DFT (PBEsol) run on TiNi2Al3 (space group P-3m1) finished: density of states within about 0.2 eV of the Fermi level = 0.829 states/eV per atom
r2SCAN meta-GGA run on MnCo3 (space group R-3m) finished: density of states within about 0.2 eV of the Fermi level = 0.588 states/eV per atom, mean Fermi velocity = 4.845 10⁵ m/s, spin polarisation near the Fermi level = -50.44 %, largest spin moment on one atom = 3.440 μB; vs observed: Co0.75Mn0.25 (alloy, Fm-3m): ordered moment 0.6 μB (for Co, average moment)
SCAN run on CuNi2Sn (space group F-43m, no. 216) finished: density of states within about 0.2 eV of the Fermi level = 0.530 states/eV per atom, mean Fermi velocity = 6.438 10⁵ m/s
vdW-DF-C09 run on AlCoMnSi (space group F-43m, no. 216), +0.75% [111] uniaxial strain (remark: doubtful) finished: density of states within about 0.2 eV of the Fermi level = 0.751 states/eV per atom
DFT (PBEsol) run on CoCuPt2 (space group R3m, no. 160) finished: density of states within about 0.2 eV of the Fermi level = 0.857 states/eV per atom, mean Fermi velocity = 4.096 10⁵ m/s, spin polarisation near the Fermi level = -50.15 %, largest spin moment on one atom = 1.828 μB, Drude plasma energy (mean over directions) = 6.484 eV, Drude plasma energy (in the basal plane) = 7.148 eV
DFT (PBEsol) run on LaSi2Zn2 (space group Imm2, no. 44), in the unit cell of SrZn2Si2 finished: density of states within about 0.2 eV of the Fermi level = 0.373 states/eV per atom
DFT (PBEsol) run on Al (space group Fm-3m) finished: density of states within about 0.2 eV of the Fermi level = 0.403 states/eV per atom, mean Fermi velocity = 14.49 10⁵ m/s
MS2 run on MoTaTe4, 2D form finished: density of states within about 0.2 eV of the Fermi level = 0.670 states/eV per atom
LDA (VWN) run on MoNb2W2 (space group I4/mmm, no. 139) finished: density of states within about 0.2 eV of the Fermi level = 0.531 states/eV per atom
DFT (PBEsol) run on CoCuTi2 (space group P4/mmm, no. 123), under +6.75% shear between [100] and [001] finished: density of states within about 0.2 eV of the Fermi level = 1.264 states/eV per atom, spin polarisation near the Fermi level = -1.76 %, energy relative to the unstrained cell = 8.528 meV/atom, shear stress = 3.172 GPa
WC run on CuRh2 (space group I4/mcm, no. 140), +1.5% (100) biaxial strain, out-of-plane dimension fixed finished: density of states within about 0.2 eV of the Fermi level = 1.488 states/eV per atom, spin polarisation near the Fermi level = -11.56 %, largest spin moment on one atom = 0.793 μB
AM05 run on WC-type niobium mononitride finished: density of states within about 0.2 eV of the Fermi level = 0.118 states/eV per atom, shear modulus (Hill average) = 229.4 GPa, Young's modulus (Hill average) = 560.3 GPa, elastic constant C11 = 604.5 GPa, elastic constant C12 = 214.9 GPa, elastic constant C13 = 144.1 GPa; vs observed: NbN (hexagonal epsilon-NbN, P63/mmc): shear modulus 200.5 GPa (ceramic, 300 K, ultrasonic interferometry); NbN (hexagonal): Young's modulus 480 GPa
DFT (PBEsol) run on C16 NiZr2 (space group I4/mcm, no. 140) finished: density of states within about 0.2 eV of the Fermi level = 1.025 states/eV per atom
DFT (PBE) run on SiSn (space group Pm-3m) (remark: doubtful) finished: density of states within about 0.2 eV of the Fermi level = 0.550 states/eV per atom
WC run on PtNiSi4 (space group R-3m) finished: density of states within about 0.2 eV of the Fermi level = 0.328 states/eV per atom
r2SCAN meta-GGA run on FeB-type PtY finished: density of states within about 0.2 eV of the Fermi level = 0.575 states/eV per atom